Computed values

Crystal & Space group & System & lab value & Method & Remark & Result \\
\hline
Zn$_{4}$SSe$_{2}$Te & Ama2, orthorhombic & - & - & DFT (PBE) & - & hole mass (harmonic mean over directions) 0.232 m_e; energy relative to the I-4 order 3.618 meV/atom \\
IrNi3CuAl5 & P4mm & - & - & revTPSS & - & density of states within about 0.2 eV of the Fermi level 0.309 states/eV per atom \\
TaPbSe$_{2}$ & P$\bar{6}$m2, hexagonal & - & - & DFT (PBEsol) & - & density of states within about 0.2 eV of the Fermi level 0.408 states/eV per atom; mean Fermi velocity 5.172 10⁵ m/s \\
YHf$_{2}$Zr & Pmm2, orthorhombic & - & - & DFT (PBEsol) & - & lowest optical phonon at the zone centre (negative if imaginary) 69.70 cm⁻¹ \\
PtInAl & F$\bar{4}$3m, cubic & - & - & PET-OMAD-S (machine-learned potential) & - & formation energy -0.59 eV/atom \\
cubic ZrO$_{2}$ & - & - & - & DFT-LDA & - & hole mass (harmonic mean over directions) 0.704 m_e \\
WVS4 & - & freestanding sheet & - & DFT (PBE) & - & formation energy -0.83 eV/atom \\
TaW$_{2}$Mo & P2/m, monoclinic & +1% [010] uniaxial strain & - & DFT (PBE) & - & density of states within about 0.2 eV of the Fermi level 0.381 states/eV per atom; mean Fermi velocity 7.481 10⁵ m/s; energy relative to the unstrained cell 1.435 meV/atom; uniaxial stress, positive in tension 2.925 GPa \\
ZrW$_{3}$TiC$_{5}$ & R3m, rhombohedral & +2.4% equibiaxial strain in (0001), other strain components zero & - & DFT (PBEsol) & - & density of states within about 0.2 eV of the Fermi level 0.423 states/eV per atom; mean in-plane stress, positive in tension 15.94 GPa \\
LaAl2Ge2 & P-3m1 & - & volume 22.43 Å³/atom (diffraction) & DFT (PBEsol) & - & volume 22.0 Å³/atom \\
Cs$_{2}$AgSbBr$_{6}$ & P4/mmm, tetragonal & - & - & DFT (PBEsol) & - & density of states within about 0.2 eV of the Fermi level 0.137 states/eV per atom \\
FeCo & R$\bar{3}$m, rhombohedral & - & FeCo (Pm-3m): saturation moment per atom 2.5 μB (0 K) & DFT (PBEsol) & - & magnetic moment 2.10 μB/atom \\
CuAsO2 & Immm & at 4 GPa & - & DFT (PBE) & - & volume 14.6 Å³/atom \\
InGa$_{3}$Se$_{3}$S & P3m1, trigonal & +1% [0001] uniaxial strain & - & PBE0 & - & theoretical band gap 2.42 eV \\
NbTiN$_{2}$ & P$\bar{6}$m2, hexagonal & - & - & PET-OMAD-S (machine-learned potential) & without LO-TO splitting & highest zone-center phonon 685 cm-1 \\
GaF3 & R-3c & - & - & DFT (PBEsol) & - & shear modulus (Hill average) 44.32 GPa; Young's modulus (Hill average) 98.66 GPa; elastic constant C11 88.03 GPa; elastic constant C12 -13.17 GPa; elastic constant C13 37.39 GPa \\
HfSn$_{3}$O$_{8}$ & Pm, monoclinic & - & - & DFT (PBE) & - & theoretical band gap 2.21 eV \\
rock-salt CdTe & Fm$\bar{3}$m, cubic & - & - & DFT (r2SCAN) & - & density of states within about 0.2 eV of the Fermi level 0.339 states/eV per atom; mean Fermi velocity 5.176 10⁵ m/s \\
Sb & Pm$\bar{3}$m, cubic & - & volume 31.55 Å³/atom (diffraction) & DFT (r2SCAN) & - & volume 29.4 Å³/atom \\
Mn$_{5}$Fe$_{5}$B$_{4}$Si$_{2}$ & Cm, monoclinic & -3% biaxial strain parallel to (001) & - & DFT (PBEsol) & - & volume 9.2 Å³/atom \\
NaCsGeBr6 & F-43m & - & - & DFT (PBEsol) & doubtful: the gap is so narrow that the bands may be inverted & hole mass (harmonic mean over directions) 1.355 m_e \\
AlLu2O6Ti & #225 & - & - & DFT (PBEsol) & - & density 8.233 g/cm³; mean distance to the nearest neighbour 1.999 Å; lattice constant a 7.490 Å; mean distance from the Lu site to its 12 nearest neighbours 2.648 Å \\
Ge$_{2}$SnTiO$_{6}$ & P4/mmm, tetragonal & - & - & SevenNet-0 (machine-learned potential) & - & volume 12.5 Å³/atom \\
Ba2BiTaO6 & R-3 & -2% biaxial strain in the (0001) plane & Ba2BiTaO6 (R-3): band gap 3.2 eV (film, 40 nm, optical absorption) & HSE06@PBE & - & theoretical band gap 3.74 eV \\